Formula  Space group  Case  Theory  Result  expt.
Sr13Bi6O4  P4/mmm  -  DFT-r2SCAN  D_calc 5.71 g/cm3; formation energy with respect to competing phases 41 meV/atom; cohesion energy 3.88 eV atom⁻¹; density of states at the Fermi level 0.02 per eV per atom  -
scandium iron boride ScFeB₂  Pnma, orthorhombic  (112) surface  DFT-r2SCAN  surface formation energy 2.6 J/m^2  -
delafossite CuInO2  R-3m  -  the study of doping limits (r²SCAN, against HSE06's band edges)  p-type doping limit above the VBM -0.41 eV; depth of the n-type pinning level below the bottom of the conduction band -0.22 eV  -
radium hafnium nitride RaHfN₂  P4/nmm, tetragonal  -  DD-RSH-CAM with spin-orbit coupling  theoretical band gap Eg 2.3 eV  -
Sc₂B₂I  P6₃/mmc, hexagonal  -  DFT-r2SCAN  shear elastic modulus 90 GPa; Young's modulus (Y) 209 GPa  -
Ca6PbSiO2  Fm-3m  -  DFT-r2SCAN  ΔEf -1.7 eV atom⁻¹  -
manganese titanium oxide MnTi₂O₆  P2₁/c, monoclinic  -  DFT-r2SCAN  maximum atomic magnetic moment μ_max 2.43 μB; Js 0.00 T; ferromagnetic stabilization energy relative to the lowest competing magnetic order -13 meV per magnetic atom  -
Gd2S3-type yttria  -  -  DFT-r2SCAN  ΔEf -3.8 eV atom⁻¹  Y2O3 (Ia-3): formation enthalpy -1907 kJ/mol (298 K)
LiMgIn37CrN40  Pm  -  DFT-r2SCAN  D_calc 6.58 g/cm3; cohesion energy 3.70 eV atom⁻¹  -
Nb5Te  Cmmm  -  DFT-r2SCAN  D_calc 8.86 g/cm3; formation energy with respect to competing phases 75 meV/atom; cohesion energy 5.84 eV atom⁻¹; density of states at the Fermi level 0.62 per eV per atom  -
D024 HfPt3  P63/mmc  -  DFT-r2SCAN  ΔEf -1.1 eV atom⁻¹  formation enthalpy -513 kJ/mol (298 K)
Ta-Co-Al compound Ta₂CoAl₃  R3̄m, rhombohedral  -  DFT-r2SCAN  net spin moment 0.0 μB per atom  -
Hf₂B₂O₇  P1̄, triclinic  -  a learned potential, on a structure that the potential relaxed and DFT didn't  MLIP-relaxed volume (no DFT relaxation) 9.00 Å³ per atom; energy of formation ΔEf from a machine-learned interatomic potential at the geometry optimized with that potential rather than DFT -3.307 eV atom⁻¹; ML-potential decomposition energy (negative if stable, structure relaxed by the potential and not by DFT) 70 meV/atom  -
La3Au3Sb4  I-43d  -  r²SCAN+rVV10  theoretical band gap Eg 0.8 eV  band gap 0.15 eV (polycrystal, optical reflectivity)
SiAsSe  P2/m, monoclinic  -  r²SCAN+rVV10  D_calc 3.96 g/cm3; cohesion energy 3.77 eV atom⁻¹  -
strontium sulfate  Cmcm, orthorhombic  -  DFT-HSE06  net spin moment 0.0 μB per atom  -
Ba-Zr-Pb compound BaZrPb  I4/mmm, tetragonal  without spin polarization  r²SCAN+rVV10  ΔEf -0.4 eV atom⁻¹  -
Y2O2(SO4)  C2/c  (110) surface  r²SCAN+rVV10  surface formation energy 1.1 J/m^2  -
Ta-W-Co-Tl compound TaWCoTl  I4/mmm, tetragonal  -  DFT-r2SCAN  B0 134 GPa  -
KLiSn2O2F6  Pnma  -  DFT-HSE06  ΔEf -2.5 eV atom⁻¹  -
ZrMnAl  Cmcm  -  DFT-r2SCAN  D_calc 5.54 g/cm3; formation energy with respect to competing phases 25 meV/atom; cohesion energy 4.59 eV atom⁻¹; density of states at the Fermi level 0.75 per eV per atom  -
yttrium bismuth selenide YBiSe₃  R3m, rhombohedral  -  r²SCAN+rVV10  D_calc 6.21 g/cm3; formation energy with respect to competing phases 36 meV/atom; cohesion energy 4.27 eV atom⁻¹  -
tin niobium tungsten oxide Sn₄Nb₈W₅O₃₉  P4, tetragonal  nitrogen substitutional on oxygen  r²SCAN, against HSE06's band edges  donor ionisation energy (EC − ED) 1.40 eV; dopant acceptor ionization energy EA − EV 0.81 eV; energy separation between the deepest defect level and the nearest band edge 0.81 eV  -
WSi  Pnma  (100) surface  DFT-r2SCAN  electron work function 5.1 eV  -